Crystal	Space group	System	lab value	Method	Remark	Result
LaYO3	P3m1	+2% biaxial strain in the (0001) plane	-	PBE	-	calculated direct band gap 4.315 eV
In3Ga5Sb8	Pm	-0.5% uniaxial strain along [001]	-	PBE	-	d_max from Ga to its first coordination shell 2.760 Å; mean ε_trans 0.115 %
C1 Ge2 Si5	Pmm2	-	-	PBEsol	-	density of states N(E) averaged over approximately E_F ± 0.2 eV 0.051 states/eV per atom
Mo1 N2 W1	P-6m2	(0001) biaxial strain, ε = -2.4%	-	PBEsol	-	density of states N(E) averaged over approximately E_F ± 0.4 eV 0.469 states/eV per atom; strain-induced change in total energy 25.24 meV per atom; average in-plane stress (tensile positive) -17.41 GPa
TiSnSe4	-	sheet, +4.8% biaxial strain in its plane	-	LDA	-	work function φ 6.12 eV
Pd2 S1 Se3	Pc	under 3 GPa pressure	-	rev-vdW-DF2	-	mean atomic volume 18.9 A^3/atom
BC2P	P2221	-	-	MACE-MPA-0 (machine-learned potential)	-	bulk modulus B 164 GPa
zinc-blende GaAs	F-43m	+1% biaxial strain in the (110) plane	unstrained GaAs (F-43m): highest zone-centre phonon = 269.1 cm⁻¹ (polycrystal, 295 K, micro-Raman)	MACE-MPA-0 (machine-learned potential)	without LO-TO splitting	highest Γ-point phonon frequency 244 cm^-1
C2 Ge2 Nb1 Si3	P3m1	-	-	rev-vdW-DF2	-	mean atomic volume 15.0 A^3/atom
Li1 O6 Te2	Fd-3m	-	-	PBEsol	-	density of states N(E) averaged over approximately E_F ± 0.4 eV 0.074 states/eV per atom
Ca1 Hf2 O6 Pb1	P4/mmm	-	-	PBE	doubtful	hole effective mass (harmonic mean over directions) 1.815 m_e
In4 O8 Si1	C2/m	-	-	SCAN	doubtful: it includes the strain energy of another functional's geometry	formation energy per atom -1.93 eV/atom
Nb1 Sb2	C2/m	(010) biaxial strain, ε = -3.6%	-	SCAN	-	density of states N(E) averaged over approximately E_F ± 0.2 eV 0.194 states/eV per atom
Li2NbBiO6	R3	-	-	AM05	-	m_e* 0.63 m_e
cubic Laves phase LaAl2	-	-	-	PET-MAD-S 1.6 (machine-learned potential)	without LO-TO splitting	highest Γ-point phonon frequency 262 cm^-1
Co1 Fe1	R-3m	-	Co1 Fe1 (Pm-3m): volume = 11.66 Å³/atom (diffraction)	EAM (force field)	-	mean atomic volume 11.3 A^3/atom